Calculations on the (0001) surface of CuAg₈ (R3̄, No. 148) (thickness t = 20.8 Å) with HISS (remark: doubtful: it includes the strain energy of another functional's geometry) yield a specific surface energy of 0.80 J/m2. Calculations on the (110) surface of Cu₄Ru₂La₃ (C2/m, No. 12) (thickness t = 7.8 Å) with r2SCAN yield a work function of 3.06 eV. Calculations on In₄ZnCdO₈ (R3m, No. 160) with DD-r2SCANH yield a calculated largest E_g near the Fermi energy of 2.851 eV and a calculated HOMO-LUMO gap of 2.851 eV. With HISS, we obtain for the (100) surface of Co₂Ge (Pnma, No. 62) (thickness t = 4.9 Å) (remark: doubtful: it includes the strain energy of another functional's geometry) a specific surface energy of 0.45 J/m2. Calculations on ZrW₃S₆Te₂ (Imm2, No. 44) with r2SCAN yield a mean density of states in a window of roughly ±0.4 eV centred on E_F of 0.372 states/eV per atom. Calculations on HgCd₂ZnTe₄ (P4̄2m, No. 111) with PBEsol yield an effective mass of electrons of 0.04 m₀. Calculations on the (010) surface of orthorhombic TlO4Cl (Pnma) (8.6 Å film) with r2SCAN+rVV10 yield an IP of 7.50 eV. With r2SCAN+rVV10, we obtain for Cu₃Ni (P4/mmm, No. 123) a mean density of states in a window of roughly ±0.4 eV centred on E_F of 0.706 states/eV per atom. Calculations on the (100) surface of Pt₅Rh₄ (I4/mmm, No. 139) (thickness t = 8.2 Å) with HSE06 (remark: doubtful: it includes the strain energy of another functional's geometry) yield a specific surface energy of 2.19 J/m2. Calculations on Cd₁₁Sr₂C₁₃N₂₆ (P1̄, No. 2) (dopants far apart) with CHGNet 0.3.0+D3(BJ) (machine-learned potential) yield a pairwise interaction energy ΔE_int (positive = repulsive) of -0.054 eV. With r2SCAN, we obtain for the (010) surface of Y2Cu2Ga (C2/c) (10.8 Å film) a specific surface energy of 1.35 J/m2. With PBEsol, we obtain for In₂Sr₂O₅ (C2/m, No. 12) a bulk modulus B of 122 GPa. With HSE06, we obtain for the (110) surface of Zn₂ZrMg (P4/mmm, No. 123) (thickness t = 8.7 Å) a work function of 3.82 eV. With MACE-MPA-0 (machine-learned potential), we obtain for CdPb₄Te₅ (C2/m, No. 12) a lowest q = 0 optical phonon frequency ν_opt (minus sign if imaginary) of 26.89 1/cm. Calculations on the (010) surface of In₃AuSr₂ (Cm, No. 8) (thickness t = 9.7 Å) with PBEsol+D3(BJ) yield a mean density of states in a window of roughly ±0.2 eV centred on E_F of 0.611 states/eV per atom. With HSE06, we obtain for Li_Na in RuLa₂NaO₆ (P2₁/c, No. 14) (site fraction 1/4) (remark: not the ground state) a ΔE_sub of -0.54 eV. With HSE06, we obtain for Ga_Al (q = 0) in ordered Ga₀.₇₅Al₀.₂₅N (Pmm2, No. 25) (32-site supercell, all Δμ = 0 relative to the elemental phases) a formation energy E_f of 1.87 eV. With PBEsol, we obtain for Vac_Ti (q = 0) (4-fold site) in Ti₃Ge₂ (P4/mbm, No. 127) (periodic cell with 30 atoms) a mean density of states in a window of roughly ±0.4 eV centred on E_F of 0.787 states/eV per atom. With rVV10, we obtain for MgGe₂I₆ (C2/m, No. 12) an effective mass of electrons of 0.40 m₀. When bulk SiBiTe3 (R-3) is measured, the band gap is 0.25 eV (infrared absorption edge). Calculations on a two-dimensional structure of SiBiTe₃ (P3̄1m, No. 162) (layer count 2) with HSE06+D3 yield a calculated E_g of 1.66 eV. Calculations on Si_P (site 3 of 3) in Al₃Ga₄P₃Sb₄ (R3m, No. 160) (8.33% Si doping) with r2SCAN yield an a-axis lattice constant of 4.140 Å, a cell length c of 71.57 Å, an average distance from the impurity site to the 4 nearest atoms of 2.442 Å and a change in cell volume per atom of 0.163 %. With WC, we obtain for Vac_F (q = 0) (site 2 of 3) in AuMgF₅ (P1̄, No. 2) (periodic cell with 28 atoms) a total magnetic moment per cell of 1 μB and a maximum spin magnetic moment on a single atom of 0.603 μB. With HISS+SOC, we obtain for the (010) surface of CaBi2O4 (Fdd2) (8.9 Å film) a calculated E_g of 3.33 eV. Calculations on PbSnAlNaO₆ (R3, No. 146) with HSE06 yield an average volume per atom of 11.7 Å3/atom. With N12, we obtain for the (110) surface of Rh5CoAl4 (P4/mmm) (8.3 Å film) a mean density of states in a window of roughly ±0.2 eV centred on E_F of 0.703 states/eV per atom, a near-E_F spin polarization of -32.91 % and a maximum spin magnetic moment on a single atom of 1.885 μB. Calculations on PdSn5 (Fmmm) with AM05 yield a mean density of states in a window of roughly ±0.4 eV centred on E_F of 0.439 states/eV per atom. Calculations on Vac_P (q = 0) in Al₄P₂AsSb (Amm2, No. 38) (periodic cell with 48 atoms) with PBEsol (remark: doubtful) yield a total magnetic moment per cell of 0.210 μB and a maximum spin magnetic moment on a single atom of 0.021 μB. Calculations on MoIr2Rh4Ga (P4/mmm) with r2SCAN yield a mass density of 14.24 g/cm^3, a nearest-neighbor distance averaged over all atoms of 2.683 Å, an a-axis lattice constant of 5.407 Å, a cell length c of 3.837 Å, a mean nearest-neighbour (NN) distance of rhodium for a coordination number of 12 of 2.707 Å and a mean nearest-neighbour (NN) distance of iridium for a coordination number of 12 of 2.707 Å. Calculations on the (010) surface of AlCu₂Ba (Pmmn, No. 59) (thickness t = 10.4 Å) with TM (remark: doubtful: it includes the strain energy of another functional's geometry) yield a specific surface energy of 1.11 J/m2. Calculations on InCuAg₄ (P3m1, No. 156) with r2SCAN+D4 yield a ΔE_f of 0.08 eV per atom. With TM, we obtain for Hg_Ga in GaNiCoHf (F4̄3m, No. 216) (site fraction 1/8) a mean density of states in a window of roughly ±0.4 eV centred on E_F of 0.501 states/eV per atom, a near-E_F spin polarization of -4.68 %, a total magnetic moment per cell of 13.88 μB and a maximum spin magnetic moment on a single atom of 1.266 μB. With HSE06, we obtain for the (112̄0) surface of AuBa₂N (R3̄m, No. 166) (thickness t = 18.0 Å) a calculated minimum vertical band gap of 1.120 eV.